1. VNbSe4, atomically thin sheet: DFT-PBE maximum local spin moment 1.712 μB
2. BaCdAsF in P4/nmm, on the lattice of BaCdSbF: DFT-PBEsol calculated direct band gap 0.720 eV
3. ZnHgI4 in P-4m2, -1.6% uniaxial strain along [100]: PBE+D3(BJ) length of lattice vector c 12.65 Å, mass per unit volume 5.713 g/cm3, mean nearest-neighbor separation 2.730 Å, shortest I nearest-neighbour distance 2.637 Å, d_max from I to its first coordination shell 2.820 Å, mean strain normal to the load axis 0.448 %
4. ZrSiC2 in P3m1: MACE-MPA-0+D3(BJ) (machine-learned potential) (remark: without LO-TO splitting) highest phonon wavenumber at q = 0 (without LO–TO splitting) 722 1/cm
5. Ge9Si in I-4m2, no. 119, ε_biax = -1.2% in the (001) plane: DFT-PBEsol strain energy 2.930 meV/atom, direction-averaged in-plane stress σip (positive for tension) -1.644 GPa
6. MoSeS in C2/m, -2% biaxial strain in the (100) plane: PBE+D3(BJ) unit cell dimension a 25.68 Å, unit-cell edge length b 3.148 Å, length of lattice vector c 5.440 Å, mass per unit volume 6.372 g/cm3, mean nearest-neighbor separation 2.427 Å, shortest Mo nearest-neighbour distance 2.381 Å
7. scandium tantalate (ScTaO4) in P-4m2, no. 115: HSEsol calculated direct band gap 4.294 eV
8. NiFe2 in P-3m1, no. 164, keeping the NiAl2 lattice: DFT-PBEsol net magnetization 2.13 Bohr magnetons per atom
9. Ge2SiN4 in P2_1/m, no. 11, +2% strain applied along the [100] axis: HSE06@PBE calculated direct band gap 4.186 eV
10. Sn2HfSiO8 in R3m, no. 160: DFT-PBEsol enthalpy of formation -2.07 eV per atom
11. barium zincate (BaZnO2) in P3_121, no. 152, (0001) biaxial strain, ε∥ = +1.5%, ε⊥ = 0: DFT-PBE calculated direct band gap 2.183 eV
12. AgAl3 in P4/mmm, no. 123: SCAN calculated VBM–CBM gap 0.00 eV
13. Li2NiIn in F-43m, no. 216: DFT-PBEsol cell volume per atom 14.3 Å3/atom
14. TiTaCo3Al3 in Pmm2, no. 25, at a pressure of 3 GPa: MACE-MPA-0 (machine-learned potential) cell volume per atom 13.4 Å3/atom
15. anatase titania, ε_biax = +2% in the (001) plane: DFT-PBEsol cell volume per atom 11.5 Å3/atom [experimental value: unstrained TiO2 (I41/amd): volume = 11.36 Å³/atom (diffraction)]
16. VPtTe4 in C2/m, no. 12, -1.5% strain applied along the [001] axis: PBE+D3(BJ) unit cell dimension a 13.13 Å, unit-cell edge length b 3.833 Å, length of lattice vector c 6.762 Å, mass per unit volume 8.554 g/cm3, mean nearest-neighbor separation 2.691 Å, shortest Te nearest-neighbour distance 2.685 Å
17. K2AgVSe4 in Fddd, no. 70, ε_biax = -3% in the (001) plane: DFT-PBEsol strain energy 9.274 meV/atom, direction-averaged in-plane stress σip (positive for tension) -1.860 GPa
18. Ga2AlN3 in Cm, no. 8, (001) biaxial strain, ε∥ = +1.5%, ε⊥ = 0: PBEsol+D3 calculated direct band gap 2.231 eV [experimental value: Ga2AlN3 (alloy, P63mc): band gap = 4.09 eV (film, photoluminescence peak)]
19. Ca3LuNiO6 in R-3c, no. 167: PBE+U net magnetization 0.09 Bohr magnetons per atom
20. wurtzite AlAs in P63mc, on the lattice of GaAs: PET-OMAD-S+D3(BJ) (machine-learned potential) lowest zone-center optical phonon frequency (negative if imaginary) 54.17 1/cm
21. HSbTe3 in R-3: DFT-PBEsol N(E) within ~0.2 eV of EF 0.482 states/eV per atom
22. Ge3Si5 in Pmm2, no. 25, ε_biax = +3% in the (001) plane: DFT-PBEsol lowest zone-center optical phonon frequency (negative if imaginary) 79.69 1/cm
23. InBSeF4 in F-43m, no. 216: DFT-PBEsol N(E) within ~0.2 eV of EF 0.084 states/eV per atom
24. Cs2SrSnCl6 in P4/mmm: DFT-PBE calculated VBM–CBM gap 1.79 eV
25. Ga2AlP3 in I-4m2, +2% biaxial strain in the (110) plane: PET-MAD-S 1.6 (machine-learned potential) cell volume per atom 20.8 Å3/atom
26. vanadium mononitride (VN) in P6_3/mmc, no. 194: PET-OMat-S (machine-learned potential) (remark: without LO-TO splitting) highest phonon wavenumber at q = 0 (without LO–TO splitting) 671 1/cm
27. bcc sodium: BLYP cell volume per atom 36.7 Å3/atom [experimental value: volume = 37.98 Å³/atom (78 K, diffraction)]
28. Bi2AuAlSe5 in P3m1: LAK (remark: doubtful) N(E) within ~0.2 eV of EF 0.086 states/eV per atom
29. WMoO6 in P21/m, -1% biaxial strain in the (001) plane: rev-vdW-DF2 strain energy 2.590 meV/atom, direction-averaged in-plane stress σip (positive for tension) -3.182 GPa
30. InGaN2 in P3m1, no. 156: DFT-HSE06 calculated direct band gap 1.257 eV [experimental value: In0.5Ga0.5N (alloy, wurtzite, P63mc): band gap = 1.75 eV (film, 295 K, optical absorption)]
31. Sn3Sb2Te6 in C2/m: DFT-PBE N(E) within ~0.4 eV of EF 0.342 states/eV per atom
32. CoNi3Ge2Si2 in Pm, no. 6, +0.5% strain applied along the [001] axis: WC N(E) within ~0.2 eV of EF 0.310 states/eV per atom